{"compound": "SrMgGa2", "space_group": "R3m", "method": "DFT-HSE06", "calculated band-gap energy [eV]": 0.00}
{"compound": "SrAg2Te2 (strontium silver telluride)", "space_group": "P-3m1, no. 164", "method": "MS1", "calculated band-gap energy [eV]": 1.10}
{"compound": "LaYTl2Te3S", "space_group": "Pm, no. 6", "method": "DFT-HSE06", "calculated band-gap energy [eV]": 1.62}
{"compound": "Fe2Ga2Ge (iron gallium germanide)", "space_group": "P-3m1, no. 164", "method": "DFT-HSE06", "remark": "not the ground state", "calculated band-gap energy [eV]": 0.00}
{"compound": "CuGaS2 (copper gallium sulfide)", "space_group": "R-3m, no. 166", "method": "DFT-HSE06", "calculated band-gap energy [eV]": 1.60, "observed": "CuGaS2 (I-42d): band gap = 2.43 eV"}
{"compound": "NbAs2 (niobium arsenide)", "space_group": "C2/m, no. 12", "system": "+3% (100) biaxial strain", "method": "HISS+SOC", "calculated band-gap energy [eV]": 0.00, "observed": "unstrained NbAs2 (C2/m): band gap = 0 eV (a metal, no gap)"}
{"compound": "Pb5S4Se", "space_group": "R-3m", "method": "DFT-HSE06", "calculated band-gap energy [eV]": 0.83}
{"compound": "NbInSn", "space_group": "Cmcm", "method": "HSE12s", "calculated band-gap energy [eV]": 0.00}
{"compound": "RbTlCuAuI4", "space_group": "C2", "system": "+1% uniaxial strain along [100]", "method": "DFT-HSE06", "remark": "doubtful: the k-points may have missed a band edge, or a crossing of bands", "calculated band-gap energy [eV]": 3.77}
{"compound": "Co3PtN (cobalt platinum nitride)", "space_group": "Pm-3m, no. 221", "method": "DFT-HSE06", "calculated band-gap energy [eV]": 0.00}
{"compound": "chalcopyrite AgInSe2", "space_group": "I-42d, no. 122", "method": "DFT-PBEsol", "calculated band-gap energy [eV]": 0.00, "observed": "band gap = 1.18 eV"}
{"compound": "ordered HgSe0.75Te0.25", "space_group": "R3m, no. 160", "method": "B1WC", "calculated band-gap energy [eV]": 0.00}
{"compound": "VFeF6", "space_group": "R-3", "system": "+2% biaxial strain in the (0001) plane", "method": "DFT-r2SCAN", "calculated band-gap energy [eV]": 0.27}
{"compound": "Rb2Sb2STe2Se", "space_group": "P1", "method": "AM05", "calculated band-gap energy [eV]": 1.16}
{"compound": "wurtzite CdSe", "space_group": "P63mc", "method": "r2SCAN+D4", "calculated band-gap energy [eV]": 1.13, "observed": "band gap = 1.8 eV (0 K)"}
{"compound": "Cu-Sn compound Cu2Sn", "space_group": "Fm-3m, no. 225", "method": "DFT-PBEsol", "calculated band-gap energy [eV]": 0.00}
{"compound": "AgCuCdSiSe4", "space_group": "I-4, no. 82", "system": "uniaxial ε_[110] = +3.6%, ε⊥ = 0", "method": "DFT-HSE06", "calculated band-gap energy [eV]": 1.20}
{"compound": "RuNiCu", "space_group": "P4mm", "method": "HISS", "calculated band-gap energy [eV]": 0.00}
{"compound": "SnCd4SeTe4", "space_group": "R3m, no. 160", "method": "DFT-HSE06", "calculated band-gap energy [eV]": 1.10}
{"compound": "Rh-Zn-Al compound Rh2ZnAl", "space_group": "Fm-3m, no. 225", "system": "uniaxial [001] strain of -1%", "method": "HISS", "calculated band-gap energy [eV]": 0.00}
{"compound": "Na2InAsI6", "space_group": "R3, no. 146", "method": "DFT-r2SCAN", "calculated band-gap energy [eV]": 1.00}
{"compound": "Sc2SbAsO6", "space_group": "R3m, no. 160", "system": "+1.6% (10-10) biaxial strain", "method": "r2SCAN-L", "calculated band-gap energy [eV]": 3.73}
{"compound": "Ta8AlGaGe2", "space_group": "P422", "system": "+2.4% biaxial strain in the (001) plane", "method": "DFT-HSE06", "calculated band-gap energy [eV]": 0.00}
{"compound": "Rb-K-Zn-Sn compound RbKZnSn", "space_group": "P21/m, no. 11", "system": "+1.2% (001) biaxial strain", "method": "DFT-r2SCAN", "calculated band-gap energy [eV]": 0.55}